Computed values

K2ZrO3 (Pnma) by r2SCAN meta-GGA → me* 0.54 m0
Ge2MoCrS6, 2D form by DFT (PBE) (remark: not the ground state) → magnetization M 0.55 Bohr magnetons per atom
TiFe3O6 (R3) by DFT (PBEsol) → calculated band gap Eg 0.00 eV
PdCo3 (R-3m), ε_biax = -2.25% in the (0001) plane, all other strains zero by rSCAN → D(E) averaged from about 0.2 eV below to about 0.2 eV above EF 0.895 states/eV per atom, average band velocity magnitude at EF 3.526 10⁵ m/s, spin polarisation in the vicinity of the Fermi level -68.32 %, largest local magnetic moment (spin contribution) 1.955 μ_B
W4Se7Te (P3m1), (0001) in-plane biaxial strain of -3% by PBE0@PBE → calculated band gap Eg 1.84 eV
NiTi2S2Se2 (Cm) by DFT (PBEsol) → unit-cell parameter a 12.82 angstrom, lattice parameter b 3.420 angstrom, lattice parameter c 5.905 angstrom, density ρ 5.436 g/cm3, mean nearest-neighbour distance 2.386 angstrom, angle β between the conventional lattice vectors a and c 117.3 deg
LaZn3Si2 (P6/mmm), initially P63/mcm by DFT (PBEsol) → mean atomic volume 17.6 Å³/atom
Nb2WMoSe8 (Pmm2), uniaxial strain ∥ [001]: -2.25% by r²SCAN+D3(BJ) → distance from W to its farthest first-shell neighbor 2.554 angstrom, avg. transverse strain εT 0.445 %
Sb2SeTe2, 2D form by PET-OMat-S (machine-learned potential) (remark: without LO-TO splitting) → highest Γ-point phonon frequency 174 cm⁻¹
Hf2ZrS6 (P-3m1), +0.75% uniaxial strain along [1-100] by PBE+D3(BJ) → lowest optical phonon frequency at Γ (imaginary shown as negative) 21.75 cm⁻¹, average high-frequency dielectric constant 9.300, directionally averaged long-wavelength refractive index 3.050
Cs2PbSnBr2Cl4 (I4/mmm) by DFT (PBEsol) → formation energy per atom -1.48 eV per atom
Sr2HfMnO6 (P4/mmm), -2% uniaxial strain along [001] by DFT (PBE) (remark: not the ground state) → magnetization M 0.30 Bohr magnetons per atom
TiCu (R-3m) by EAM (force field) (remark: doubtful: it relaxed to a cell whose proportions differ from the given one's by over 8%) → mean atomic volume 15.0 Å³/atom; vs measured: TiCu (P4/mmm): volume = 14.08 Å³/atom (diffraction)
LaYTa2O8 (C2), (001) in-plane biaxial strain of -0.75% by DFT (PBE) → mean atomic volume 13.2 Å³/atom
Cd2BiAsSe6 (P31m) by revPBE → calculated band gap Eg 0.00 eV
In2AlN3 (Cmc21) by PBE+D4 → me* 0.11 m0
SnGeO4 (Cmmm), +1.6% uniaxial deformation along [100], cell otherwise fixed by rigid-ion Morse (force field) → elastic strain energy 3.880 meV atom⁻¹, uniaxial tensile stress (negative in compression) 7.141 GPa
Sc3In2N5 (I4/mmm) by MACE-MPA-0 (machine-learned potential) → mean atomic volume 12.1 Å³/atom
Nb2O5 (Pmm2) by PET-MAD-S 1.6 (machine-learned potential) → mean atomic volume 12.4 Å³/atom; vs measured: Nb2O5 (C2/c): volume = 11.91 Å³/atom (diffraction)
Mg3Zn2O5 (R-3m) by DFT-LDA (remark: doubtful: it includes the strain energy of another functional's geometry) → formation energy per atom -2.52 eV per atom
rhombohedral BiFeO3 (R3c), +0.5% biaxial strain in the (0001) plane by DFT (PBE) → calculated band gap Eg 1.04 eV
MoReSe4, sheet by DFT (PBE) → D(E) averaged from about 0.2 eV below to about 0.2 eV above EF 0.470 states/eV per atom
CaCo2Ge2 (I4/mmm) by AM05 → D(E) averaged from about 0.2 eV below to about 0.2 eV above EF 0.461 states/eV per atom
MgZn4O5 (P3m1), +1% biaxial strain in the (0001) plane, other dimensions held by DFT (PBEsol) → elastic strain energy 2.042 meV atom⁻¹, average in-plane normal stress (+ tensile, − compressive) 3.101 GPa